Calculated properties

Task: estimate the r2SCAN+SOC result for the (110) surface of Pd3CuIn2 in P4/mmm (6.9 Å film) (remark: doubtful).
Answer: density of states within about 0.2 eV of the Fermi energy 0.299 states/eV per atom

Q: What does DFT-PBEsol give for a N_{O} center in RuO2 in P4_2/mnm (25% N doping)?
A: The density of states within about 0.4 eV of the Fermi energy is 0.814 states/eV per atom.

Task: estimate the r2SCAN+SOC result for the (100) surface of Ti2Se in C2/m (6.9 Å thin film).
Answer: computed band gap 0.0 eV

Task: estimate the DFT-r2SCAN result for HfO2 in Pbcn.
Answer: volume per atom 12 A^3/atom
Measurements on HfO2 (P21/c) find a volume of 11.53 Å³/atom (diffraction).

Q: What does DFT-r2SCAN give for an In_{Ga} center (site 3 of 3) in Ga5AlN5As in P3 (6.67% In doping)?
A: The threshold energy for strong absorption (10 per micrometer) is 3.441 eV, the optical reflectivity at a wavelength of 589 nm is 21.93 %, the refractive index n (λ = 589 nm) is 2.756, the optical constant k at λ = 589 nm is 0.120, the refractive index n (λ = 193 nm) is 2.572 and the optical constant k at λ = 193 nm is 1.724.

Task: estimate the r2SCAN-L result for an isolated sheet of Hf2TaS3Te3 (remark: doubtful).
Answer: vacuum work function 4.6 eV

Q: What does HISS+SOC give for the (100) surface of ordered Sn0.5Ge0.5Te in Fdd2 (19.4 Å thin film)?
A: The E_vac − E_VBM is 4.8 eV.

Task: estimate the OFR2 result for Sc4AsSb3 in Cmmm.
Answer: density of states within about 0.4 eV of the Fermi energy 0.180 states/eV per atom

Q: What does DFT-PBEsol give for ZnAl2O4 in Cmcm?
A: The S-wave velocity of the polycrystalline material is 3.891 km/s and the Debye temperature derived from elastic moduli is 632.8 K.

Task: estimate the optB88-vdW result for a Mg_{Ti} center in TiCoNi2Al4 in P4/mmm (substituted fraction x = 1/4) (remark: doubtful: it includes the strain energy of another functional's geometry).
Answer: substitutional energy 1.1 eV

Task: estimate the OFR2 result for CaZnW2O8 in I-4 (remark: doubtful: it includes the strain energy of another functional's geometry).
Answer: alloy formation enthalpy from the I41/a parent compounds CaWO4 and ZnWO4 27.80 meV atom⁻¹

Task: estimate the DFT-r2SCAN result for Al8PAs3Sb4 in Pm.
Answer: length of lattice vector a 7.226 angstrom, b-axis lattice constant 4.158 angstrom and lattice constant c 13.66 angstrom